Computed values

| Formula | Symmetry | Case | Method | Remark | Result | lab value |
|---|---|---|---|---|---|---|
| LiIn₃Br₆ | P2₁/c | - | r2SCAN meta-GGA | - | electronic permittivity by r2SCAN 4.65 | - |
| TlMnCrCl₆ | F4̄3m | transition: Curie | r2SCAN+U+rVV10 fit to orders, Monte Carlo | - | Curie temperature by the fit to orders 189 K | - |
| RbScCl2F2 | P4/mmm | - | r2SCAN meta-GGA | - | share of the lattice thermal conductivity that is tunnelling between modes in r2SCAN at 300 K 9 %; ratio of the best direction's lattice thermal conductivity to the worst's at 300 K by the Boltzmann equation in r2SCAN 2.37; lattice thermal conductivity in its worst direction at 300 K by the Boltzmann equation in r2SCAN 1.42 W/(m K); mean width of the phonons, as a share of their frequency, in r2SCAN at 300 K 4.8 %; lattice thermal conductivity in its best direction at 300 K by the Boltzmann equation in r2SCAN 3.37 W/(m K); free path beyond which half of the heat is carried at 300 K by the Boltzmann equation in r2SCAN 3.7 nm | - |
| TlWSbO6 | Ima2 | - | r2SCAN meta-GGA | - | density 7.35 g/cm³; energy above competing phases -32 meV/atom; cohesive energy 5.13 eV/atom | - |
| Rb₂MgSiS₄ | C2 | - | r2SCAN meta-GGA | - | magnetic moment 0.00 μB/atom | - |
| TlCu₄S₃ | P4/mmm | - | anisotropic Eliashberg theory in r2SCAN | - | superconducting temperature by anisotropic Eliashberg theory in r2SCAN 0.3 K | - |
| BaRhH | P4/mmm | - | r2SCAN+rVV10 | - | volume 18.7 Å³/atom | - |
| SrAuN | F4̄3m | - | r2SCAN meta-GGA | - | density 8.71 g/cm³; energy above competing phases 724 meV/atom; states at Fermi level 0.09 per eV per atom | - |
| PdPtSn₂Se₂ | P2₁ | - | r2SCAN+rVV10 | - | formation energy -0.60 eV/atom | - |
| ZrV₂O₆F₂ | P3̄m1 | - | r2SCAN meta-GGA | without LO-TO splitting | highest zone-center phonon 1030 cm-1 | - |
| TlInTe | P3m1 | - | r2SCAN+rVV10 | - | formation energy -0.28 eV/atom | - |
| Ca₆Ni₂Si | P3̄m1 | - | r2SCAN meta-GGA | - | magnetic moment 0.00 μB/atom | - |
| Ca₂PbI₆ | R3̄m | - | r2SCAN, averaged at 300 K | - | mean hole mass 2.74 mₑ | - |
| NaLaTe2 | R-3m | - | HSE06 hybrid DFT | - | volume 34.9 Å³/atom | - |
| CsHgCl₃ | Pmm2 | - | r2SCAN+rVV10 | - | volume 30.1 Å³/atom | CsHgCl3 (P21/c): volume 31.11 Å³/atom (diffraction) |
| CaAsO₂Cl | P2₁/m | - | an independent-particle absorption spectrum (r2SCAN, shifted to HSE06's gap) | - | birefringence at 589 nm 0.176; refractive index at 589 nm 1.91; calculated height of the onset of absorption above the band gap 0.64 eV | - |
| potassium germanium trichloride | R3̄ | - | r2SCAN+rVV10 | with a line 100% as strong at 290 cm⁻¹ | frequency of the strongest Raman line 113 cm⁻¹ | - |
| LaY₂Pd | P4/mmm | - | a learned potential, which relaxed it where DFT didn't | - | volume, as a learned potential alone relaxes it 27.66 Å³ per atom; formation energy, as a learned potential alone relaxes it -0.430 eV per atom; energy above rivals, as a learned potential alone relaxes it 49 meV per atom | - |
| VFeCo | I4mm | - | r2SCAN meta-GGA | - | density 7.64 g/cm³; energy above competing phases 83 meV/atom; cohesive energy 4.79 eV/atom; states at Fermi level 0.77 per eV per atom | - |
| BaAu₂S₂ | I4₁/amd | - | r2SCAN+rVV10 | - | density 7.52 g/cm³; energy above competing phases -38 meV/atom; cohesive energy 4.27 eV/atom | - |
| NaCdF₃ | R3̄ | - | r2SCAN meta-GGA | - | magnetic moment 0.00 μB/atom | - |
| Mn₃GaC | Pm3̄m | - | r2SCAN meta-GGA | - | spin polarisation of the current, negative for the minority spin 0.0 %; lowest plasma frequency of any direction 2.30 eV; highest plasma frequency of any direction 2.30 eV; resistivity times mean free path 23.5 10⁻¹⁶ Ω m²; resistivity times mean free path, along the best axis 23.5 10⁻¹⁶ Ω m²; resistivity times mean free path, along the worst axis 23.5 10⁻¹⁶ Ω m² | - |
| alpha-Ta2C | P-3m1 | - | PBEsol with the coupling to phonons | - | Sommerfeld coefficient γ 1.79 mJ/(mol K²) | - |
| LuCo₄In | F4̄3m | - | r2SCAN meta-GGA | - | largest atomic moment 1.83 μB; magnetisation 0.87 T; size of the spin polarisation at Fermi level 57 %; lead of parallel spins over the best other order 43 meV per magnetic atom | saturation moment per atom 0.5717 μB (single crystal, 5 K, SQUID magnetometry) |
| RbBi₂F₇ | Cmm2 | - | r2SCAN meta-GGA | - | calculated band gap 4.65 eV | - |
| CaZn₂N₂ | P3̄m1 | - | HSE06 hybrid DFT | - | formation energy -0.40 eV/atom | - |
| FeRhO3 | R-3 | - | r2SCAN+U | - | volume 10.5 Å³/atom | - |
| NbNiAl | F4̄3m | - | r2SCAN meta-GGA | - | magnetic moment 0.00 μB/atom | - |
| TiReAl | I4mm | - | DFT (PBEsol) | - | density 9.68 g/cm³; states at Fermi level 0.14 per eV per atom | - |
| palladium diantimonide | Fm3̄m | wavelength: 633, thickness: 10 | PBEsol, for the best-conducting or the mean polarisation | - | energy of the lowest plasmon for the best-conducting or the mean polarisation 16.50 eV | - |
| Na₂TiSe₃ | C2/m | - | r2SCAN+rVV10 | - | formation energy -1.35 eV/atom | - |
| Au₂Zn₂Sb | I4/mmm | - | DFT (PBEsol) | - | volume 18.3 Å³/atom | - |